Calculated properties

We ran MACE-MPA-0 (machine-learned potential) on cadmium on the thallium site (CdTl) in Tl2Pt2O7 pyrochlore (1 in 8) and found that its energy of substitution is -0.74 eV. We ran rev-vdW-DF2 on InGa3Te2S2 (Pm, No. 6) (remark: doubtful: the gap is so narrow that the bands may be inverted) and found that its hole eff. mass (directional harmonic avg.) is 0.426 m_e. When the (110) surface of HgZnTe2 (I-42d) (6.7 Å film) is calculated with MS-B86bl, the calculated VBM–CBM gap is 1.32 eV. We ran r2SCAN+SOC on a BaAg2Ge2(100) slab (I4/mmm, No. 139) (6.8 Å film) and found that its electron work function is 3.65 eV. When CaZn2GaAl (I-4m2, No. 119) is calculated with r²SCAN, the cell length a is 4.092 Å, the unit cell dimension c is 11.21 Å, the ρ_calc is 4.731 g/cm³, the average nearest-neighbor distance is 2.641 Å and the separation of the closest pair of atoms is 2.448 Å. When a CaPdBi(110) slab (F-43m, No. 216) (7.1 Å film) is calculated with MS-PBEl, the density of states within about 0.2 eV of the Fermi energy is 0.769 states/eV per atom. When palladium on the cadmium site (PdCd) in B1 cadmium(II) sulfide (1 in 27) is calculated with OFR2 (remark: doubtful: it includes the strain energy of another functional's geometry), the energy of substitution is 1.12 eV. When SrLaAgSe3 (P21/m, No. 11) is calculated with LDA (remark: doubtful: it includes the strain energy of another functional's geometry), the ΔEf is -1.52 eV atom⁻¹. When Sr2CaTaO6 (C2/m, No. 12) is calculated with SevenNet-0 (machine-learned potential), the Debye temperature ΘD from the average sound velocity is 363.4 K. When a sheet of orthorhombic GeS (Pnma) (1 layer) is calculated with PBE0@PBE, the calculated VBM–CBM gap is 3.09 eV. Experimentally, GeS (Pnma) has a band gap of 1.6 eV (nanostructure, 60 layers, absorption edge). We ran PET-OMat-S (machine-learned potential) on a CdHgSSe(11-20) slab (P3m1, No. 156) (6.4 Å film) and found that its surface energy per unit area is 0.20 J/m2. When lithium on the zinc site (LiZn) (site 2 of 2) in CdHg2Zn2Te5 (P1, No. 1) (1 in 6) is calculated with PBEsol, the energy of substitution is -0.50 eV. When the neutral strontium vacancy (VSr) in RaSrBr4 (R-3m, No. 166) (24-atom cell) is calculated with r²SCAN, the net spin magnetization integrated over the cell is 2 Bohr magnetons and the maximum spin magnetic moment on a single atom is 0.160 Bohr magnetons. We ran HSE06 on palladium on the gold site (PdAu) (site 2 of 3) in La2Au4Ga3Al (C222, No. 21) (1 in 12) and found that its energy of substitution is -0.52 eV. When the neutral titanium vacancy (VTi) in NaTi2O4 (Fd-3m, No. 227) (28-atom cell, from the pure elements) is calculated with r²SCAN, the formation energy is 3.22 eV. We ran rVV10 on a sheet of Si2Te (Cmcm, No. 63) (3 layers) and found that its density of states within about 0.2 eV of the Fermi energy is 0.157 states/eV per atom. We ran HSE06 on CaLa6Te8 (I4/mmm, No. 139) (remark: doubtful) and found that its density of states within about 0.4 eV of the Fermi energy is 0.345 states/eV per atom. When Ti2Ta2N3 (Fmmm, No. 69) is calculated with PBEsol+DMFT, the calculated VBM–CBM gap is 0.00 eV. We ran r²SCAN on a RbCuO2(100) slab (Cmcm, No. 63) (12.1 Å film) and found that its CBM depth below vacuum is 3.05 eV. When the neutral cerium vacancy (VCe) in double perovskite Sr2CeIrO6 (40-atom cell) is calculated with r²SCAN, the density of states within about 0.4 eV of the Fermi energy is 0.207 states/eV per atom, the spin polarisation in the vicinity of the Fermi level is -91.61 %, the net spin magnetization integrated over the cell is 8 Bohr magnetons and the maximum spin magnetic moment on a single atom is 1.161 Bohr magnetons. When a ullmannite-type IrBiTe(001) slab (16.3 Å film) is calculated with HSE12, the ionisation energy is 5.08 eV. We ran r²SCAN on a Hf2CrN3(001) slab (I4/mmm, No. 139) (6.6 Å film) and found that its surface energy per unit area is 1.17 J/m2. We ran mBEEF on Hg substituting for Ga in Cr3GaN (R-3m) (1 in 7) and found that its density of states within about 0.4 eV of the Fermi energy is 0.885 states/eV per atom. When the (110) surface of La3ZnIn2 (P4/mmm) (10.6 Å film) is calculated with HSE06, the calculated VBM–CBM gap is 0.00 eV.